{"compound": "AuMnBr₄", "space_group": "P1̄", "method": "r2SCAN+U+rVV10", "E(VB) − E(VB−1) in the spin channel of the valence-band maximum [eV]": 0.00}
{"compound": "rhombohedral TiBaO₃", "system": "cobalt dopant on a titanium site", "method": "r2SCAN with HSE06 band edges", "emission bandwidth at 300 K for hole capture by a center of charge -2 [eV]": 0.55}
{"compound": "GaCu₂Sr₅", "space_group": "I4/mcm", "method": "r2SCAN", "main component V_zz of the EFG tensor at Ga [×10²¹ V/m²]": 0.49, "EFG asymmetry parameter η at the Ga site": 0.00}
{"compound": "NiMnZrSi₂", "space_group": "I4̄m2", "method": "r2SCAN", "Weiss temperature [K]": -20}
{"compound": "AuSn2As", "space_group": "R-3m", "method": "r2SCAN", "main component V_zz of the EFG tensor at Au [×10²¹ V/m²]": -8.20, "EFG asymmetry parameter η at the Au site": 0.00, "unsigned quadrupole coupling constant (QCC) of Au [MHz]": 108, "maximum gold nuclear quadrupole resonance (NQR) frequency [MHz]": 54.2}
{"compound": "Ca₂SrSbN", "space_group": "P4/mmm", "method": "HSE06 + spin-orbit coupling", "intrinsic a-axis thermopower at 600 K [μV/K]": 6}
{"compound": "Zr4RhIr", "space_group": "I422", "system": "193Ir Mössbauer spectrum", "method": "r2SCAN", "Ir Mössbauer ΔE_Q [mm/s]": -2.54, "main component V_zz of the EFG tensor at Ir [×10²¹ V/m²]": -16.4, "EFG asymmetry parameter η at the Ir site": 0.00}
{"compound": "rock-salt ZnO", "method": "GW (G0W0@r2SCAN)", "calculated band gap [eV]": 3.3, "experimental value": "ZnO (wurtzite, P63mc): band gap 3.38 eV"}
{"compound": "D-type Er₂S₃", "method": "PBE0", "E_form [eV/atom]": -2.3}
{"compound": "La2Mn3IrSi4", "space_group": "P-4m2", "method": "r2SCAN", "main component V_zz of the EFG tensor at Ir [×10²¹ V/m²]": -3.97, "EFG asymmetry parameter η at the Ir site": 0.00}
{"compound": "TaSrO₂N", "space_group": "Cc", "method": "r2SCAN", "O rms displacement from equilibrium along a, ⟨u_a²⟩^(1/2), at 298 K [Å]": 0.091, "r.m.s. amplitude of vibration of oxygen parallel to the b axis at 298 K [Å]": 0.085, "√⟨u_c²⟩ of O at 298 K [Å]": 0.098, "N rms displacement from equilibrium along a, ⟨u_a²⟩^(1/2), at 298 K [Å]": 0.086, "r.m.s. amplitude of vibration of nitrogen parallel to the b axis at 298 K [Å]": 0.076, "√⟨u_c²⟩ of N at 298 K [Å]": 0.071}
{"compound": "Ti5Ge3", "space_group": "P63/mcm", "method": "r2SCANh", "E_form [eV/atom]": -0.8, "experimental value": "formation enthalpy -558.4 kJ/mol (powder, 298 K, Knudsen effusion mass spectrometry)"}
{"compound": "SnMg₃₀CuO₃₂", "space_group": "P4/mmm", "method": "r2SCAN", "energy above the convex hull [meV/atom]": 75, "cohesive energy E_c [eV/atom]": 5.13, "mass density [g cm⁻³]": 3.87, "E_form (SOC) [eV/atom]": -2.800}
{"compound": "wurtzite GaSb", "space_group": "P63mc", "method": "HSE06 + spin-orbit coupling", "undoped Seebeck coefficient α at 300 K (scattering rate ∝ DOS) [μV/K]": -211}
{"compound": "PtIrRh₂La₆", "space_group": "R3", "method": "r2SCAN", "main component V_zz of the EFG tensor at Ir [×10²¹ V/m²]": -9.48, "EFG asymmetry parameter η at the Ir site": 0.00, "unsigned quadrupole coupling constant (QCC) of Ir [MHz]": 187, "maximum iridium nuclear quadrupole resonance (NQR) frequency [MHz]": 93.5, "main component V_zz of the EFG tensor at Pt [×10²¹ V/m²]": -11.4, "EFG asymmetry parameter η at the Pt site": 0.00}
{"compound": "ZrRhNaO₄", "space_group": "Imma", "system": "antisite rhodium on the sodium sublattice", "method": "HSE06", "(2-/4-) level relative to the valence band maximum [eV]": 2.66, "(2-/4-) level's depth below the conduction band minimum [eV]": 0.42}
{"compound": "MnAl", "space_group": "Pmma", "method": "r2SCAN + spin-orbit coupling", "magnetic anisotropy constant K [MJ/m³]": 0.33, "MAE [meV per magnetic atom]": 0.058, "experimental value": "MnAl (tetragonal, P4/mmm): magnetic anisotropy constant 1.7 MJ/m³"}
{"compound": "Al₂CuMn", "space_group": "P4/mmm", "method": "r2SCAN + spin-orbit coupling", "orbital moment of Mn for c-axis magnetisation [μB]": 0.018, "Mn orbital moment for magnetization along the a axis [μB]": 0.014}
{"compound": "RuZnLaSr₃O₈", "space_group": "Amm2", "method": "r2SCAN", "energy above the convex hull [meV/atom]": 5}
{"compound": "CrKRb₂H₆", "space_group": "Fm3̄m", "method": "r2SCAN + spin-orbit coupling", "magnetic anisotropy constant K [MJ/m³]": -0.017, "MAE [meV per magnetic atom]": -0.017}
{"compound": "BiCeLi₂S₄", "space_group": "P2/m", "method": "HSE06", "calculated minimum direct band gap [eV]": 2.84}
{"compound": "In₄Ba₅Te₄S₇", "space_group": "Imm2", "system": "p-type transport", "method": "HSE06 + spin-orbit coupling", "max. power factor/τ (T = 300 K) [×10¹⁰ W/(m K² s)]": 3.0, "max. power factor/τ (T = 600 K) [×10¹⁰ W/(m K² s)]": 5.4, "max. power factor/τ (T = 900 K) [×10¹⁰ W/(m K² s)]": 7.7}
{"compound": "MoCr2Si6", "space_group": "C222", "system": "electrons", "method": "HSE06 + spin-orbit coupling", "Seebeck coefficient S at T = 600 K and doping concentration 1e+18 cm⁻³ [μV/K]": -677, "Seebeck coefficient S at T = 600 K and doping concentration 1e+19 cm⁻³ [μV/K]": -479, "Seebeck coefficient S at T = 600 K and doping concentration 1e+20 cm⁻³ [μV/K]": -289, "Seebeck coefficient S at T = 600 K and doping concentration 1e+21 cm⁻³ [μV/K]": -140}
{"compound": "Rb2LaHgF8", "space_group": "P-1", "method": "r2SCAN", "main component V_zz of the EFG tensor at Hg [×10²¹ V/m²]": 14.8, "EFG asymmetry parameter η at the Hg site": 0.98, "unsigned quadrupole coupling constant (QCC) of Hg [MHz]": 138, "maximum mercury nuclear quadrupole resonance (NQR) frequency [MHz]": 79.5}